Simulation summary

As measured, TaSi2 (P6422) has a volume of 14.47 Å³/atom (diffraction). Calculations on C40 TaSi2 (P6422) with PET-OMAD-S (machine-learned potential) yield a cell volume per atom of 14 Å³/atom.
Measurements on MnPd2Ge (Fm-3m) find a saturation moment per atom of 0.8 μB (L2_1, additional phase present). Calculations on Heusler MnPd2Ge with TPSS yield a magnetization M of 1.0 μB per atom.
Calculations on Ni7Pd (Fm-3m, no. 225) with r2SCAN meta-GGA yield a magnetization M of 0.7 μB per atom.
With GFN1-xTB (tight binding), we obtain for ordered Sn0.5Ge0.25Si0.25 (Pmm2, no. 25) (+1% biaxial strain in (001), no Poisson relaxation) an E(ε) − E(0) of 2.560 meV per atom and an avg. in-plane stress (+ = tension) of 1.457 GPa.
Calculations on Ru2IrNiSi8 (R3m) (at 5 GPa) with DFT (PBE) yield a D(E) averaged from about 0.4 eV below to about 0.4 eV above EF of 0.377 states/eV per atom.
Calculations on ordered Hf0.5Ti0.5Si (Cmmm, no. 65) with r2SCAN meta-GGA (remark: doubtful) yield a length of lattice vector b of 4.486 Å, a c-axis lattice parameter of 7.584 Å and a mean distance d_avg of the 12 nearest atoms from the Hf site of 2.884 Å.
Calculations on CSi9 (I-4) with r2SCAN meta-GGA yield a calculated lowest direct bandgap of 1.348 eV.
Calculations on ZrNb3Si2Ge2 (Pmm2, no. 25) with PET-OMat-S (machine-learned potential) (remark: doubtful: it relaxed to a cell whose proportions differ from the given one's by over 8%) yield a bulk modulus K of 141 GPa.
Calculations on NbWMo2S8 (P-6m2, no. 187) with DFT-LDA (remark: doubtful: it includes the strain energy of another functional's geometry) yield an enthalpy of formation of -1.1 eV per atom.
With DFT (PBEsol), we obtain for Si3C (R3m, no. 160) a D(E) averaged from about 0.2 eV below to about 0.2 eV above EF of 0.231 states/eV per atom and an average vF of 8.306 10⁵ m/s.
With DFT (PBE), we obtain for NiV2 (Fm-3m) a D(E) averaged from about 0.2 eV below to about 0.2 eV above EF of 1.939 states/eV per atom, an average vF of 2.291 10⁵ m/s, an elastic stiffness constant C11 of 186.1 GPa, an elastic stiffness constant C12 of 143.8 GPa and an elastic stiffness constant C44 of -5.09 GPa.
With PET-OMat-S (machine-learned potential), we obtain for YSc4N5 (C2/m, no. 12) (-2% (001) biaxial strain) an E(ε) − E(0) of 13.17 meV per atom and an avg. in-plane stress (+ = tension) of -8.928 GPa.
When unstrained Mg2Ge (Fm-3m) is measured, the band gap is 0.55 eV (polycrystal, thermal gap, extrapolated to 0 K). With optB88-vdW, we obtain for antifluorite Mg2Ge (in the Mg2Si lattice) a calculated E_gap of 0.4 eV.
In the lab, BaH2 (Pnma) shows a volume of 18.54 Å³/atom (diffraction). Calculations on BaH2 (P42/mnm, no. 136) with DFT (PBE) yield a cell volume per atom of 25 Å³/atom.
Calculations on chalcopyrite CuGaTe2 (+1.6% biaxial strain in (001), no Poisson relaxation) with DFT (PBE) (remark: without LO-TO splitting) yield a highest-frequency Γ mode without LO–TO splitting of 186 cm-1.
Calculations on β-Mg3As2 (P-3m1) with PET-OMat-S (machine-learned potential) yield a shear modulus (VRH average) of 21.80 GPa, a Hill-averaged Young's modulus of 57.52 GPa, an elastic stiffness constant C11 of 98.43 GPa, an elastic stiffness constant C12 of 44.97 GPa, an elastic stiffness constant C13 of 29.81 GPa and an elastic stiffness constant C33 of 78.25 GPa.